Computed values

lanthanum aluminum germanide (LaAlGe) (I4<sub>1</sub>md, #109), +1.2% biaxial strain in the (001) plane by DFT-r2SCAN → E<sub>strained</sub> − E<sub>unstrained</sub> 2.757 meV/atom, average in-plane stress (σ<sub>xx</sub> + σ<sub>yy</sub>)/2 (tensile > 0) 1.483 GPa
α-elemental tin (Fd-3m, #227) by DFT-PBE → atomic volume 37 A^3/atom; vs experiment: volume 34.19 Å³/atom (diffraction)
γ-TiAl (P4/mmm), +1% uniaxial strain along [110] by DFT-PBEsol → λ<sub>ep</sub> 0.435, electron MFP at room temperature 5.068 nm
ordered Ge<sub>0.5</sub>Si<sub>0.5</sub>O<sub>2</sub> (I-4, #82) by DFT-PBE → atomic volume 16 A^3/atom
intermetallic Ag<sub>3</sub>Pd (Pm-3m, #221) by DFT-r2SCAN (remark: doubtful: it includes the strain energy of another functional's geometry) → formation energy -0.1 eV/atom
KTaO3 (Pm-3m) by PET-OMAD-S (machine-learned potential) → G<sub>VRH</sub> 119.9 GPa, Hill-averaged Young's modulus 297.9 GPa, stiffness matrix element C11 428.9 GPa, stiffness matrix element C12 74.64 GPa, stiffness matrix element C44 91.88 GPa, Poisson's ratio (Voigt–Reuss–Hill average) 0.242; vs experiment: shear modulus 124 GPa, Young's modulus 316 GPa, C11 393.6 GPa, C12 102.7 GPa (cubic perovskite, single crystal, Brillouin scattering), C44 99 GPa (cubic perovskite, single crystal, Brillouin scattering), Poisson's ratio 0.27
intermetallic NiAgCu<sub>2</sub> (I4/mmm, #139) by DFT-r2SCAN → formation energy 0.2 eV/atom
dilithium oxide (Li<sub>2</sub>O) (Fm-3m, #225), +1.2% biaxial strain in the (111) plane by rigid-ion Morse (force field) → E<sub>strained</sub> − E<sub>unstrained</sub> 1.682 meV/atom, average in-plane stress (σ<sub>xx</sub> + σ<sub>yy</sub>)/2 (tensile > 0) 2.676 GPa
CaMg2Bi2 (P-3m1) by PET-MAD-S 1.6 (machine-learned potential) → atomic volume 30 A^3/atom; vs experiment: volume 29.76 Å³/atom (diffraction)
4H-metallic silver (P6<sub>3</sub>/mmc, #194), started as P63/mmc by DFT-r2SCAN → room-temperature resistivity 2 μΩ-cm; vs experiment: Ag (Fm-3m): resistivity 1.62 μΩ cm (bulk)
TiNbCN (P4/mmm, #123) by DFT-PBEsol → lowest zone-center optical phonon frequency (negative if imaginary) 240.3 1/cm
cubic boron monophosphide by DFT-PBEsol → atomic volume 12 A^3/atom; vs experiment: volume 11.77 Å³/atom (diffraction)
GaAl<sub>2</sub>BN<sub>4</sub> (I-42m, #121), +0.8% biaxial strain in the (100) plane by DFT-PBEsol → calculated VBM–CBM gap 3.0 eV
galena (lead monosulfide) (Fm-3m, #225), +3% biaxial strain in the (111) plane by WC → atomic volume 27 A^3/atom; vs experiment: unstrained PbS (Fm-3m): volume 26.15 Å³/atom (diffraction)
intermetallic SrCd<sub>4</sub> (I4/mmm, #139) by MACE-MPA-0 (machine-learned potential) → compression modulus 31 GPa
L12 Ni<sub>3</sub>Ge, +2.4% uniaxial strain along [111], other dimensions held by DFT-PBE (remark: doubtful) → electronic density of states near the Fermi level (within about 0.2 eV) 0.511 states/eV per atom
rock-salt PbSe (Fm-3m), -0.5% biaxial strain in the (111) plane by DFT-PBEsol (remark: without LO-TO splitting) → highest-frequency Γ mode without LO–TO splitting 53 1/cm; vs experiment: unstrained PbSe (Fm-3m): zone-centre TO phonon 5.4 meV (far-infrared reflection)
strontium phosphide SrP (P-62m, #189) by DFT-PBEsol → G<sub>VRH</sub> 28.28 GPa, Hill-averaged Young's modulus 71.10 GPa, stiffness matrix element C11 84.45 GPa, stiffness matrix element C12 34.65 GPa, stiffness matrix element C13 29.70 GPa
Ti<sub>4</sub>CN<sub>3</sub> (Pm-3m, #221) by revPBE → electronic density of states near the Fermi level (within about 0.4 eV) 0.356 states/eV per atom
ordered ZnS<sub>0.5</sub>Se<sub>0.5</sub> (P3m1, #156), +0.8% biaxial strain in the (0001) plane by DFT-PBEsol → polycrystalline transverse sound velocity 2.520 km/s, Debye characteristic temperature from elastic data 304.3 K
Na3AgBr4 (Pm-3m) by DFT-PBEsol → G<sub>VRH</sub> 12.64 GPa, Hill-averaged Young's modulus 33.14 GPa, highest phonon frequency at q = 0 for the cell used in the calculation 170.7 1/cm, mixing energy relative to AgBr and NaBr in the Fm-3m structure 6.018 meV/atom, Poisson's ratio (Voigt–Reuss–Hill average) 0.310, isotropic aggregate V<sub>P</sub> 3.326 km/s
PdTe2 (P-3m1), -3% uniaxial strain along [11-20] by DFT (LDA) → calculated VBM–CBM gap 0.0 eV; vs experiment: unstrained PdTe2 (P-3m1): band gap 0 eV (a metal, no gap)
GaAl<sub>2</sub>PSb<sub>2</sub> (P3m1, #156) by PET-OMAD-S (machine-learned potential) (remark: without LO-TO splitting) → highest-frequency Γ mode without LO–TO splitting 405 1/cm
CdZnSe2 (R3m) by Stillinger-Weber (force field) → atomic volume 25 A^3/atom